Calculated properties

| formula | space group | case | method | remark | result | measured |
|---|---|---|---|---|---|---|
| rhombohedral Li2PtOsO6 | R-3, no. 148 | - | LDA | - | calculated bandgap 0.00 eV | - |
| CuAu-ordered Ga2SbAs | P-4m2, no. 115 | -0.8% biaxial strain in the (110) plane | PBE | - | cell volume per atom 26.7 A^3/atom | - |
| trigonal Al2BN3 | P3m1, no. 156 | - | HSE06@PBE | - | calculated bandgap 5.73 eV | - |
| tetragonal MgTiO3 | I4/mcm, no. 140 | - | MACE-MPA-0 (machine-learned potential) | - | E_form -2.85 eV/atom | MgTiO3 (R-3): formation enthalpy = -1570 kJ/mol (298 K, Kubaschewski's thermochemical tables) |
| Si4GeC3 | P-43m | -1% uniaxial strain along [111] | r2SCAN | - | strain energy 1.368 meV per atom; uniaxial stress σ (positive in tension) -3.416 GPa | - |
| CrW3N4 | R-3m | - | PW91 | - | density of states within about 0.2 eV of the Fermi energy 0.435 states/eV per atom; spin polarization ratio near the Fermi energy 14.40 %; maximum site-projected spin moment 2.548 μB | - |
| GeSi3 | P3 | - | GFN1-xTB (tight binding) | - | cell volume per atom 22.6 A^3/atom | - |
| trigonal CdPbSeTe | P3m1, no. 156 | - | r2SCAN | - | cell volume per atom 37.7 A^3/atom | - |
| orthorhombic Ru3O8 | Cmmm, no. 65 | - | MACE-MPA-0 (machine-learned potential) | - | lowest zone-center optical phonon frequency (negative if imaginary) 77.29 cm^-1 | - |
| hexagonal Pd6Ge2Si | P-6, no. 174 | - | PBE | doubtful: it includes the strain energy of another functional's geometry | E_form -0.56 eV/atom | - |
| tetragonal InS | I4/mcm, no. 140 | +2.25% uniaxial strain along [110], other dimensions held | r2SCAN | - | average nearest-neighbor distance 2.698 angstrom; shortest S–X distance (X in the first shell) 2.495 angstrom; maximum distance from S to its first-shell neighbors 2.499 angstrom | - |
| orthorhombic SnSiO4 | Cmmm, no. 65 | at 8 GPa | PBEsol | - | cell volume per atom 9.6 A^3/atom | - |
| cubic AuScAg2 | Fm-3m, no. 225 | - | PBE | - | E_form -0.31 eV/atom | - |
| monoclinic W2Mo2S7Se | Pm, no. 6 | -1% uniaxial strain along [010] | PBE+D3(BJ) | - | hole eff. mass (directional harmonic avg.) 0.734 m0; strain energy 1.361 meV per atom; uniaxial stress σ (positive in tension) -2.341 GPa | - |
| monoclinic IrRhCo2 | Cm, no. 8 | +1% uniaxial strain along [010] | TPSS | - | density of states within about 0.2 eV of the Fermi energy 1.419 states/eV per atom; mean Fermi speed 2.992 10⁵ m/s; spin polarization ratio near the Fermi energy -6.12 %; maximum site-projected spin moment 1.381 μB | - |
| orthorhombic InAl3As4 | Amm2, no. 38 | - | PET-OMat-S+D3(BJ) (machine-learned potential) | - | E_form -0.33 eV/atom | - |
| FeCoNi | Imm2 | - | revTPSS | - | density of states within about 0.2 eV of the Fermi energy 0.987 states/eV per atom; mean Fermi speed 2.707 10⁵ m/s; spin polarization ratio near the Fermi energy -67.64 %; maximum site-projected spin moment 2.481 μB | - |
| tetragonal Li2MgSb | P4/mmm, no. 123 | - | PET-OMAD-S (machine-learned potential) | - | second-order elastic constant C44 21.66 GPa; Poisson's ratio ν_H in the Hill approximation 0.163; longitudinal wave velocity of the polycrystalline aggregate 4.600 km/s; transverse elastic wave velocity in the polycrystal 2.918 km/s; θ_D from elastic constants 356.3 K | - |
| TiSn3Te8 | R-3m | - | SevenNet-0 (machine-learned potential) | - | second-order elastic constant C44 2.34 GPa; Poisson's ratio ν_H in the Hill approximation 0.372; longitudinal wave velocity of the polycrystalline aggregate 1.649 km/s; transverse elastic wave velocity in the polycrystal 0.744 km/s; θ_D from elastic constants 77.45 K | - |
| rhombohedral CsPt2Se3 | R-3m, no. 166 | - | PBE | - | cell volume per atom 30.0 A^3/atom | - |
| orthorhombic Pb3ZrNb2O9 | Cmm2, no. 35 | - | PBE | - | E_form -2.14 eV/atom | - |
| WSnSe4 | P-6m2 | +1.2% biaxial strain in the (0001) plane | PBE | - | calculated bandgap 0.00 eV | - |
| InGaSeTe | - | two-dimensional structure | SCAN | doubtful | IP 5.06 eV | - |
| tetragonal AlVO4 | I-4m2, no. 119 | - | PET-OMAD-S (machine-learned potential) | - | cell volume per atom 10.1 A^3/atom | - |
| cubic ReO3 | - | +0.5% biaxial strain in the (110) plane | PBEsol | - | mean Fermi speed 8.562 10⁵ m/s; strain energy 0.812 meV per atom; average in-plane stress (tensile positive) 2.235 GPa | - |
| Na4SiGeO6 | Cm | at 3 GPa | PBEsol0 | - | calculated lowest direct band-gap energy E_dir 6.093 eV | - |
| Fe2Co2PtNi3 | P4mm | -3% uniaxial strain along [001] | PBE | - | calculated bandgap 0.00 eV | - |
| hexagonal SnSTe | P-6m2, no. 187 | on the lattice of ReSTe | PBE+D3(BJ) | - | calculated bandgap 0.00 eV | - |
| tetragonal BaTe3 | P-42_1m, no. 113 | -1.2% uniaxial strain along [100] | HSE06@PBE | - | calculated bandgap 1.10 eV | - |
| monoclinic Ga4Al2As5Sb | Pm, no. 6 | - | PBEsol | - | bulk elastic modulus 65 GPa | - |
| trigonal MgZnO2 | P3m1, no. 156 | - | PBEsol | - | cell volume per atom 11.9 A^3/atom | - |
| tetragonal Sc3Ta3Cd2 | P-4m2, no. 115 | +2% biaxial strain in the (100) plane | PBE | - | density of states within about 0.2 eV of the Fermi energy 0.803 states/eV per atom; strain energy 6.283 meV per atom; average in-plane stress (tensile positive) 2.462 GPa | - |